Simulation summary

Q: What does GAM give for orthorhombic MnCoSi (Pnma, No. 62)?
A: The electron spin polarization in an energy window around EF is -37.60 % and the highest spin moment of any atom is 3.286 Bohr magnetons.
Measurements on MnCoSi (Pnma) find an ordered moment of 2.6 μB (for Mn, at 4.2 K, by neutron diffraction).

Q: What does r2SCAN give for the (001) surface of Mn5Ga6 (Immm) (5.9 Å film) (remark: doubtful)?
A: The electron spin polarization in an energy window around EF is -44.18 %.

Task: estimate the PBEsol result for a neutral missing Ir atom (site 2 of 3) in Mo-Ir-Co compound MoIr2Co (Amm2, No. 38) (32-atom cell) (remark: doubtful: the cells may be in different spin or electronic states, so their differences needn't come from the stated change).
Answer: electron spin polarization in an energy window around EF 1.41 %, net spin magnetization integrated over the cell 1.419 Bohr magnetons and highest spin moment of any atom 0.630 Bohr magnetons

Task: estimate the PBEsol result for TbCuSb2 (P4/nmm).
Answer: electron spin polarization in an energy window around EF -83.84 % and highest spin moment of any atom 5.831 Bohr magnetons
As measured, TbCuSb2 (P4/nmm) has an ordered moment of 7.8 μB (for Tb, 1.4 K, neutron powder diffraction).